DFT results

As measured, Re (P63/mmc) has a C33 of 682.7 GPa (single crystal, 298 K, adiabatic), a C44 of 162.5 GPa (single crystal, 298 K, adiabatic) and a C66 of 171.4 GPa (hexagonal, single crystal, 298 K). hcp rhenium (P63/mmc) was studied in r2SCAN+D4, where its C33 equals 721 GPa, its C44 equals 160 GPa and its C66 equals 180 GPa. corundum-type chromia was studied in PBE+U, where its ω_max(Γ) with LO-TO splitting equals 688 cm^-1. Within revPBE+D3, BaGd2O5Zn (Pnma) is found to have an E_form of -2.83 eV per atom. As measured, TaSi2 (P6422) has a formation enthalpy of -27.9 kcal/mol, or -0.403 eV/atom (298 K). C40 tantalum disilicide (at the r2SCAN geometry) was studied in RPA, where its E_form equals -0.44 eV per atom. In the lab, Fe3Si (Fm-3m) shows a shear modulus of 88 GPa (experimental value quoted from Rausch and Kayser), a Young's modulus of 203.07 GPa, a C11 of 234.09 GPa (DO3) and a C12 of 156 GPa (single crystal, 293 K, ultrasonic). Within optB86b-vdW, D03 triiron silicide is found to have a shear modulus of a randomly oriented polycrystal of 103 GPa, a polycrystalline Young's modulus E of 269 GPa, a Poisson's ratio (polycrystalline average) of 0.304, a C11 of 307 GPa, a C12 of 190 GPa and a C13 of 190 GPa. cerium phosphate (CePO4) (P21/c) was studied in revPBE, where its spin magnetic moment μS on the cerium atom equals 0.95 Bohr magnetons. Experiment gives ScIr (Pm-3m) a formation enthalpy of -180 kJ/mol (give or take 0.031, by direct synthesis calorimetry). Within SCAN, B2 ScIr (Pm-3m) is found to have an E_form of -1.23 eV per atom. inverse spinel copper ferrite (Imma) was studied in r2SCAN+rVV10, where its unit-cell edge length a equals 5.759 Å, its unit cell dimension b equals 5.734 Å and its cell parameter along the c axis equals 8.790 Å.